{"compound": "Hf2GeSiO8", "space_group": "I-4", "method": "HSEsol", "calculated E_gap [eV]": 6.41}
{"compound": "In3AlP4", "space_group": "P3m1", "method": "HSEsol", "calculated E_gap [eV]": 1.88, "lab value": "In3AlP4 (alloy, P63mc): band gap 2.05 eV (nanostructure, 300 K, cathodoluminescence)"}